First-principles data

| Formula | Symmetry | Case | observed | Functional | Result |
|---|---|---|---|---|---|
| KLi4Rb3Te4 | I4mm | - | - | HSE06 hybrid DFT | incompressibility 19 GPa |
| Mo3S3Se2Te | P3m1 | neutral S-site vacancy (site 2 of 3), calculated in a cell of 36 atoms | - | r²SCAN+D3(BJ) | average nearest-neighbor outward relaxation at the defect site -0.005 Å; maximum host-atom displacement 0.077 Å |
| FeSb2 | Pnnm | - | band gap 0.03 eV (marcasite, orthorhombic Pnnm, single crystal, four-probe resistivity) | DFT (PBEsol) | calculated energy band gap 0.0 eV |
| AgLa4Zn3 | P4/mmm | Mg-on-Ag substitution, substitution level 1/4 | - | WC | electronic DOS in a window of about ±0.4 eV centered on the Fermi energy 0.954 states/eV per atom |
| RhSi2Y2 | C2/m | - | - | r2SCAN meta-GGA | E_f -1.0 eV atom⁻¹ |
| (010) AlCoLa surface | P21/c | 8.8 Å slab | - | SevenNet-l3i5 (machine-learned potential) | surface formation energy 1.0 J m-2 |
| (100) CePd2Si2 surface | I4/mmm | 4.1 Å slab | - | DFT (PBEsol) | ⟨dNN⟩ 2.491 Å; slab thickness d between the centres of the outermost atoms 2.285 Å; smallest interatomic separation 2.391 Å |
| CsRb2CdF5 | Immm | - | - | r2SCAN meta-GGA | cell volume per atom 21 Å³ per atom |
| (110) Co4Ni3Ru surface | Pmm2 | 6.1 Å slab | - | DFT (PBEsol) | calculated energy band gap 0.0 eV |
| Al6Cu3Ni | P3m1 | - | - | EAM (force field) | C44 17.08 GPa; Poisson's ratio (Hill) 0.454; polycrystalline longitudinal elastic wave velocity vl 4.822 km s⁻¹; transverse wave speed cT in a polycrystalline solid 1.405 km s⁻¹; Debye temperature from elastic constants 189.6 K |
| (001) alpha-Br2Ga surface | - | 5.0 Å slab | - | r2SCAN meta-GGA | EA 3.1 eV |
| P2ScZr | P4/mmm | B-on-P substitution (next to 2 Sc and 4 Zr), substitution level 1/16 | - | r²SCAN+SOC | electronic DOS in a window of about ±0.4 eV centered on the Fermi energy 0.286 states/eV per atom |
| Cu2Nb | P63/mmc | - | - | r2SCAN meta-GGA | E_f 0.1 eV atom⁻¹ |
| Ge2O8TiZr | P2 | Al-on-Ge substitution (site 1 of 2), substitution level 1/4 | - | r²SCAN+D3(BJ)-ATM | substitution energy -1.6 eV |
| Pt2Se10Ta2Zr | P3m1 | Bi-on-Pt substitution (site 2 of 2), substitution level 1/6 | - | r²SCAN+D3(BJ)-ATM+SOC | electronic DOS in a window of about ±0.4 eV centered on the Fermi energy 0.337 states/eV per atom |
| RhPtNi2 | I-4m2 | (100) surface, 7.3 Å film | - | DFT (PBEsol) | E_vac − EF 5.3 eV |